DFT results

| crystal | symmetry | system | theory | remark | result | experimental value |
|---|---|---|---|---|---|---|
| BaPtSn | P-6m2 | - | rev-vdW-DF2 | - | density of states within about 0.4 eV of the Fermi level 0.783 states/eV per atom | - |
| PtCu2Al | P4/mmm | - | optB88-vdW | - | density of states within about 0.4 eV of the Fermi level 0.349 states/eV per atom | - |
| Ta2NbN3 | Amm2 | - | optB88-vdW | - | density of states within about 0.4 eV of the Fermi level 0.102 states/eV per atom | - |
| Y2ScPt6Pd3 | C2/m | - | HSEsol | - | density of states within about 0.4 eV of the Fermi level 0.492 states/eV per atom; energy of mixing from YPt2Pd and ScPt2Pd in the P4/mmm structure 9.735 meV/atom | - |
| LuWO4 | P2/c | at 5 GPa | PBEsol | - | density of states within about 0.4 eV of the Fermi level 0.435 states/eV per atom | - |
| Y4Zr4PbSb3 | I4mm | - | r2SCAN | - | density of states within about 0.4 eV of the Fermi level 0.757 states/eV per atom; highest zone-centre vibration of the computed cell 230.0 cm⁻¹; energy of mixing from YZrPb and YZrSb in the P4/nmm structure 0.227 meV/atom | - |
| VPd3 | Pm-3m | - | r2SCAN | doubtful | density of states within about 0.4 eV of the Fermi level 0.960 states/eV per atom | - |
| ZrTiPSe2 | P2/m | - | HSE06+D3(BJ) | - | density of states within about 0.4 eV of the Fermi level 0.295 states/eV per atom; shear modulus (Hill average) 44.86 GPa; Young's modulus (Hill average) 110.0 GPa; highest zone-centre vibration of the computed cell 425.5 cm⁻¹; energy of mixing from Ti2PSe2 and Zr2PSe2 in the R-3m structure 34.29 meV/atom; Poisson's ratio (Hill average) 0.226 | - |
| dicobalt boride (Co2B) | I4/mcm | - | PBEsol+SOC | - | density of states within about 0.4 eV of the Fermi level 1.061 states/eV per atom; largest spin moment on one atom 0.993 μB; largest orbital moment on one atom, in size 0.036 μB | ordered moment = 0.76 μB (tetragonal I4/mcm, for Co, magnetization) |
| ZrFe3Co2 | Imm2 | - | MS1 | - | density of states within about 0.4 eV of the Fermi level 0.698 states/eV per atom; spin polarisation near the Fermi level -46.47 %; largest spin moment on one atom 2.943 μB | - |
| TiNbWAl | I4/mmm | - | LDA (VWN) | - | density of states within about 0.4 eV of the Fermi level 0.623 states/eV per atom | - |
| Pt2AgGa | P4/mmm | - | LDA | - | density of states within about 0.4 eV of the Fermi level 0.255 states/eV per atom | - |